* RbCaH2F (P4/mmm), +1.6% strain along the [100] axis, no transverse cell relaxation: N12 ε(0) 13.5
* Sr5AsP7 (Cm): r²SCAN ε(0) 16.8
* KBi2NbO6 (C2/m): GGA-PBEsol ε(0) 38.0
* CsRbK2Au2Sb2 (Pm), biaxially strained by -1.5% in the (001) plane, cell otherwise fixed: GGA-PBEsol (remark: doubtful) ε(0) 13.1
* Li2CdSiSe2STe (Cm), +2.4% biaxial strain in the (001) plane: r²SCAN ε(0) 8.9
* ScAgSe2 (R3m): r²SCAN ε(0) 17.0
* La4S2TeSeH4 (C2/m), +2.4% biaxial strain in the (001) plane, other dimensions held: r²SCAN ε(0) 17.1
* orthorhombic SrZrO3 (Pnma), [010], [100] shear strain component = +6.75%: r²SCAN ε(0) 37.8; vs experiment: unstrained SrZrO3 (Pnma): static permittivity 30 (ceramic, at 11 GHz)
* Mg3Cd3S5Se (P3m1): GGA-PBEsol ε(0) 8.2
* LiAg2BiCl6 (R3): r²SCAN ε(0) 16.3
* In2PbI6 (R3): r²SCAN ε(0) 15.1
* B2Al3As5 (I-4m2): r²SCAN (remark: doubtful) ε(0) 10.7
* ordered Ba0.25Sr0.75S (Cmmm): GGA-PBEsol ε(0) 12.5
* Sc2SiGeO7 (Cm), -2.25% biaxial strain parallel to (001): r²SCAN ε(0) 10.7
* RbAuSe2O8 (P-1): GGA-PBEsol ε(0) 7.5
* ordered Cd0.5Zn0.5Te (Pmc21), [100], [001] shear strain component = +1.5%: r²SCAN ε(0) 10.4
* ordered Hg0.25Zn0.75S (R3m): GGA-PBEsol (remark: doubtful) ε(0) 11.6
* chalcopyrite ZnSiAs2 (I-42d), at 1.5 GPa: GGA-PBEsol (remark: doubtful) ε(0) 14.2
* BeZn3SeTe2S (Pmm2): GGA-PBEsol (remark: doubtful) ε(0) 10.3
* AcSCl (F-43m), +0.5% biaxial strain parallel to (111): GGA-PBEsol ε(0) 12.3
* Cs3H2F (Immm), +1.5% biaxial strain parallel to (001): GGA-PBEsol ε(0) 11.7
* Mg2GeO4 (Fd-3m), -2% biaxial strain parallel to (001): r²SCAN ε(0) 7.8
* rutile GeO2, -2% [110] uniaxial strain: GGA-PBEsol ε(0) 13.4; vs experiment: unstrained GeO2 (P42/mnm): static permittivity 14.5 (single crystal, in the basal plane, infrared reflectance)
* AlPSSe3 (P1): r2SCAN+D3(BJ) ε(0) 8.0